1. InGaPSb (Cm), -2.4% uniaxial strain along [001]: PBEsol cell volume per atom 26.6 A^3/atom
2. ordered HgTe₀.₅S₀.₅ (P4/mmm): PBE cell volume per atom 25.9 A^3/atom
3. K₆MnCl₈ (Fm-3m): r2SCAN cell volume per atom 31.7 A^3/atom
4. HgZn₅SeTe₅ (P3m1): PET-MAD-S 1.6 (machine-learned potential) cell volume per atom 28.6 A^3/atom
5. B2 CoAl (Pm-3m): r2SCAN cell volume per atom 11.2 A^3/atom
6. In (R-3m): PET-OMat-S (machine-learned potential) cell volume per atom 28.1 A^3/atom [observed: In (I4/mmm): volume = 26.02 Å³/atom (diffraction)]
7. Na2BaMgP2O8 (P-3): PBE cell volume per atom 12.5 A^3/atom [observed: volume = 12.17 Å³/atom (diffraction)]
8. BaSrTiPbO₆ (Pmm2), (001) in-plane biaxial strain of +0.8%: PBE cell volume per atom 14.8 A^3/atom
9. Ca₂Cd₂SbAsI₂ (Fmm2): PBE cell volume per atom 42.2 A^3/atom
10. InGa₂AlSe₆ (R3): PET-MAD-S 1.6 (machine-learned potential) cell volume per atom 22.3 A^3/atom
11. ZrTaN₂ (P-6m2), under uniaxial strain of -0.75% in the [11-20] direction: PET-MAD-S 1.6 (machine-learned potential) cell volume per atom 11.1 A^3/atom
12. BiCuSO (P4/nmm): PET-MAD-S 1.6 (machine-learned potential) cell volume per atom 16.1 A^3/atom
13. Pt₂PdNiGe₄ (Pm): PET-OMat-S (machine-learned potential) cell volume per atom 16.0 A^3/atom
14. Sc2InGaO6 (R3), -2.25% uniaxial strain along [11-20]: MACE-MPA-0 (machine-learned potential) cell volume per atom 11.7 A^3/atom
15. Ge5SnN8 (Pm), -1% biaxial strain in the (100) plane: r2SCAN cell volume per atom 12.8 A^3/atom
16. V₂GeO₄F₂ (Pnma), (100) in-plane biaxial strain of -1%: r2SCAN cell volume per atom 11.2 A^3/atom [observed: unstrained V2GeO4F2 (Pnma): volume = 11.33 Å³/atom (diffraction)]